First-principles data

In experiments on Au (fcc, Fm-3m), the work function is 5.37 eV ((110) face). A (110) slab of gold (space group Im-3m) (9.3 Å thick film) was studied in PBE, where its work function equals 5.21 eV. ordered ZnTe0.75Se0.25 (space group P-43m) was studied in PBE+D3(BJ), where its electron effective mass equals 0.09 m_0.